Calculated properties

formula	space group	system	lab value	theory	remark	result
magnesium tantalum oxide (Mg₂TaO₃)	C2/m	-	-	TASK	doubtful: a missing or small moment may come from starting with too little spin, or none	calculated bandgap 0.0 eV
Sc₄IrCoPt₂ intermetallic	R3̄m	on the lattice of Sc4IrCoNi2	-	PBEsol+DMFT	-	max. long-lived d moment (PM state) 0.573 Bohr magnetons; highest instantaneous on-site magnetic moment of the d electrons 1.473 Bohr magnetons; mass enhancement factor 1.431
TlPbIBr2	Cmc21	on the lattice of CsPbIBr2	-	GGA-PBEsol	-	hole effective mass m_h* harmonically averaged over directions 0.926 m0
Hf₂CSe	P6₃/mmc	+0.8% biaxial strain in the (0001) plane	-	GGA-PBEsol	-	atomic volume 16 Å^3/atom
RhCoRu₂Ni₂ intermetallic	Cm	-	-	DFT-LDA	-	D(E) averaged from about 0.4 eV below to about 0.4 eV above E_F 1.500 states/eV per atom; spin polarization near the Fermi level -5.77 %; largest local magnetic moment (spin contribution) 1.088 Bohr magnetons
Hg₃AsCl₂Br	Pm	-	-	GGA-PBEsol	-	calculated smallest direct gap 0.276 eV
calcium titanium tin oxide (Ca₂Ti₂SnO₈)	C2/m	+1.5% uniaxial strain along [001]	-	mBEEF	-	calculated smallest direct gap 3.622 eV
V₂Ta₂Mo₃ intermetallic	C2/m	-	-	SCAN+rVV10	doubtful: the cell isn't fully relaxed	E_f -0.1 eV per atom
InGaBi2	Amm2	-	-	r²SCAN	doubtful: it includes the strain energy of another functional's geometry	energy relative to the ordered I4̄2d structure 9.018 meV per atom
MoRuCo₂ intermetallic	I4/mmm	on the lattice of TaRuCo2	-	GGA-PBEsol	-	D(E) averaged from about 0.2 eV below to about 0.2 eV above E_F 1.238 states/eV per atom; average v_F 2.457 10⁵ m/s; spin polarization near the Fermi level 9.57 %; largest local magnetic moment (spin contribution) 0.100 Bohr magnetons
Fe₃Co₄Ga₂ intermetallic	P3̄m1	-	-	PBEsol+DMFT	-	max. long-lived d moment (PM state) 2.526 Bohr magnetons; highest instantaneous on-site magnetic moment of the d electrons 2.745 Bohr magnetons
wurtzite-derived Mg₂PN₃	-	-2.4% uniaxial strain along [010]	unstrained Mg2PN3 (Cmc21): optical gap = 5.0 eV (at an unstated temperature, by diffuse reflectance spectroscopy)	revTPSS	-	calculated bandgap 3.8 eV
Hg2Pb3S4Se	I-4m2	-	-	sX-LDA	-	calculated smallest direct gap 1.099 eV
MnIn12	Im-3	-	-	LDA (VWN)	-	magnetic moment 0.3 μB/atom
NiSeO₄	Cmcm	-	-	HSE	not the ground state	E_f -0.9 eV per atom
ScPtCo₂ intermetallic	P4/mmm	spins up-down-up-down	-	GGA-PBEsol	-	magnetic moment 0.0 μB/atom